NiAu$_5$Sb (P4/mmm, No. 123)
functional: PET-OMat-S (machine-learned potential)
cell volume per atom: 19.1 Å3/atom

Ni4Au3In3 (P2/m)
functional: BLYP
cell volume per atom: 18.0 Å3/atom

GaSc$_3$Y$_4$O$_{12}$ (P-1, No. 2)
functional: MACE-MPA-0 (machine-learned potential)
cell volume per atom: 12.3 Å3/atom

C2Cl3N (P21/c), at 1.5 GPa
functional: r2SCAN+D3(BJ)
cell volume per atom: 18.5 Å3/atom

VGaBa$_2$O$_6$ (Fm-3m, No. 225)
functional: DFT (PBEsol)
cell volume per atom: 12.1 Å3/atom

Ru3Pt2Ag (Cm), +0.5% biaxial strain in the (001) plane
functional: DFT (PBEsol)
cell volume per atom: 14.5 Å3/atom

PtSnHfSe$_6$ (P3m1, No. 156)
functional: r2SCAN+D3(BJ)
cell volume per atom: 24.3 Å3/atom

PdPtGeSi (P4mm, No. 99)
functional: HSE06 hybrid DFT
cell volume per atom: 15.0 Å3/atom

PbGeSi (P-3m1, No. 164), -1.2% biaxial strain in the (0001) plane
functional: PET-MAD-S 1.6 (machine-learned potential)
cell volume per atom: 26.1 Å3/atom

V$_2$TaHfC$_4$ (C2/m, No. 12)
functional: PET-MAD-S 1.6 (machine-learned potential)
cell volume per atom: 10.3 Å3/atom

MoIrNi (P21/m), -1.5% biaxial strain in the (001) plane
functional: HSE06 hybrid DFT
cell volume per atom: 13.0 Å3/atom

GaLuO$_3$ (Imma, No. 74)
functional: r2SCAN meta-GGA
cell volume per atom: 10.9 Å3/atom

B20 cobalt monosilicide (P2$_1$3, No. 198), -1% uniaxial strain along [111]
functional: OFR2
cell volume per atom: 10.5 Å3/atom

bismuth tetroxide (C2/c, No. 15), +2% biaxial strain in the (001) plane
functional: PET-MAD-S 1.6 (machine-learned potential)
cell volume per atom: 14.5 Å3/atom
expt.: unstrained BiO2 (C2/c): volume = 13.98 Å³/atom (diffraction)

Mg3ZnO4 (Pmmm), +2% biaxial strain in the (100) plane
functional: rigid-ion Morse (force field)
cell volume per atom: 9.7 Å3/atom

GaKSe$_2$ (I-42d, No. 122)
functional: HSE06 hybrid DFT
cell volume per atom: 29.4 Å3/atom

Li2ZnGeS4 (Fmm2)
functional: DFT (PBEsol)
cell volume per atom: 19.4 Å3/atom
expt.: Li2ZnGeS4 (Pc): volume = 19.84 Å³/atom (296 K, diffraction)

K$_4$Au$_2$PBi (Amm2, No. 38), +2% uniaxial strain along [100]
functional: r2SCAN meta-GGA
cell volume per atom: 32.5 Å3/atom

CoVBaP$_2$ (I-4m2, No. 119)
functional: MACE-MPA-0 (machine-learned potential)
cell volume per atom: 19.4 Å3/atom

Ni$_3$IrGe$_2$Si$_2$ (Pm, No. 6), -2.4% uniaxial strain along [001]
functional: r2SCAN meta-GGA
cell volume per atom: 13.1 Å3/atom

Zn$_3$Hg$_3$S$_4$Te$_2$ (P3m1, No. 156)
functional: DFT (PBEsol)
cell volume per atom: 24.9 Å3/atom

ZrMnO$_3$ (R3c, No. 161)
functional: DFT (PBEsol)
cell volume per atom: 11.9 Å3/atom

monoclinic dysprosium niobate
functional: DFT (PBEsol)
cell volume per atom: 12.1 Å3/atom

LaAlP2O6 (R-3m)
functional: HSE06 hybrid DFT
cell volume per atom: 11.5 Å3/atom

copper selenophosphate (I-42m, No. 121)
functional: PET-OMAD-S (machine-learned potential)
cell volume per atom: 20.0 Å3/atom
expt.: Cu3PSe4 (Pmn21): volume = 20.45 Å³/atom (diffraction)

wolframite-type zinc tungstate, -1% uniaxial strain along [001]
functional: DFT (PBEsol)
cell volume per atom: 10.9 Å3/atom
expt.: unstrained ZnWO4 (P2/c): volume = 11.03 Å³/atom (diffraction)

ordered CsPbI$_{0.75}$Cl$_{2.25}$ (Pm, No. 6), +1% biaxial strain in the (100) plane
functional: DFT (PBEsol)
cell volume per atom: 36.1 Å3/atom

Al$_9$NiRu$_2$Ta$_4$ (P4mm, No. 99)
functional: HSE06 hybrid DFT
cell volume per atom: 15.1 Å3/atom

PbZr$_2$B (R-3m, No. 166)
functional: DFT (PBEsol)
cell volume per atom: 19.3 Å3/atom

copper(I) oxide (P4$_2$/mnm, No. 136)
functional: MACE-MPA-0 (machine-learned potential)
cell volume per atom: 11.5 Å3/atom
expt.: Cu2O (Pn-3m): volume = 12.97 Å³/atom (diffraction)

Rb2TlAlCl6 (P4/mmm)
functional: r2SCAN meta-GGA
cell volume per atom: 31.8 Å3/atom

ordered Ba$_{0.5}$Sr$_{0.5}$LaNO (R3m, No. 160), R3m order with 20% unlike pairs
functional: SevenNet-l3i5 (machine-learned potential)
cell volume per atom: 19.4 Å3/atom